DFT results

half-Heusler PtSnTi was studied in optB86b-vdW, where its atomic volume equals 19.8 Å³ per atom. In the lab, PtSnTi (F-43m) shows a volume of 19.48 Å³/atom (diffraction).